DFT results

formula  space group  experiment  theory  V/N [A^3/atom]
KFe2(PO4)2  P21/c  -  r²SCAN+U  12.6
Au₆Cs₄S₅  P31m, trigonal  volume = 32.04 Å³/atom (diffraction)  PBE  36.3
Sc6MgZnN2  Fm-3m  -  r²SCAN  17.6
HfLi₂MgO₄  I-4m2, tetragonal  -  r²SCANh  9.7
CsMg₂Si₂  I4/mmm, tetragonal  -  r²SCAN  25.5
TlF (thallium monofluoride)  P4/nmm, tetragonal  TlF (Pma2): volume = 21.63 Å³/atom (diffraction)  PBE  27.8
NiO (nickelous oxide)  Fm-3m, cubic  volume = 9.08 Å³/atom (diffraction)  PBE+U  9.6
Bi₂InK₂Na  P-4m2, tetragonal  -  r²SCAN+rVV10  34.5
BTh  Cmcm, orthorhombic  -  r²SCAN  20.7
Sb₂V₃  R-3m, rhombohedral  -  PBEsol  17.3
NaSr2IO6  P21/c  -  r²SCAN  13.6
AsCoPd  P-62m, hexagonal  -  r²SCAN  13.4
AgBaO₆RuTi  F-43m, cubic  -  r²SCAN  12.1
Al₃Rh  P6₃/mmc, hexagonal  -  r²SCAN  15.2
Pt₂Se₃Tl  P-3m1, trigonal  -  HSE06  23.6
inverse spinel magnesium ferrite  Imma, orthorhombic  MgFe2O4 (P4122): volume = 9.98 Å³/atom (diffraction)  r²SCAN+U  10.5
F₆KMoV  P4mm, tetragonal  -  r²SCAN+U+rVV10  15.6
Cs2MgTi5O12  C2  -  r²SCAN+rVV10  14.3
Mg(OH)Cl (magnesium chloride hydroxide)  P2₁/m, monoclinic  -  rev-vdW-DF2  14.1
CaIrBe  Imma  -  r²SCAN  15.9
As₂Ra₃S₈  C2/c, monoclinic  -  r²SCAN  29.0
CeCsCuSe₃  Cmcm, orthorhombic  -  r²SCAN  30.1
PtSi₂  Pa-3, cubic  -  PBE  17.2
B₉Ga₄N₉S₄  P3m1, trigonal  -  r²SCAN+rVV10  13.4
beta-gallium oxide hydroxide  -  GaO(OH) (Pnma): volume = 8.22 Å³/atom (293 K, diffraction)  r²SCAN+U  7.9
CsMnScTe₃  Cmcm, orthorhombic  -  r²SCAN  35.1
BaAuF  P4/nmm  -  PBE  25.2
BaKO₆Ta₂  Fm-3m, cubic  -  PBE  13.5
InV₃  P6₃/mmc, hexagonal  -  PBE  15.8
Mn₂O₆SmTb  Pmn2₁, orthorhombic  -  r²SCAN+U+rVV10  11.5
MgSnF₆ (magnesium hexafluorostannate)  Fm-3m, cubic  -  r²SCAN+rVV10  15.2
GdO₃PdRb  C2/m, monoclinic  -  r²SCAN  15.9